Ba4Bi3 (I-43d): theory against experiment

### Volume
| source | value | notes |
|---|---|---|
| expt. | 41.94 Å³/atom | diffraction |
| MACE-MPA-0 (machine-learned potential) | 45.97 Å³/atom | calculated |
| SevenNet-0 (machine-learned potential) | 44.53 Å³/atom | calculated |
| GGA-PBE | 43.81 Å³/atom | calculated |
| r2SCAN+rVV10 | 42.45 Å³/atom | calculated |
| PET-OMAD-S (machine-learned potential) | 41.44 Å³/atom | calculated |
| DFT-LDA | 40.22 Å³/atom | calculated |
| vdW-DF-C09 | 41.11 Å³/atom | calculated |
| CHGNet 0.3.0 (machine-learned potential) | 45.11 Å³/atom | calculated |
| GGA-PBEsol | 41.15 Å³/atom | calculated |
| r²SCAN | 43.37 Å³/atom | calculated |

### Lattice constant a
| source | value | notes |
|---|---|---|
| expt. | 10.55 Å | single crystal, single-crystal X-ray diffraction |
| GGA-PBEsol | 10.53 Å | calculated |
| DFT-LDA | 10.4 Å | calculated |
| r²SCAN | 10.67 Å | calculated |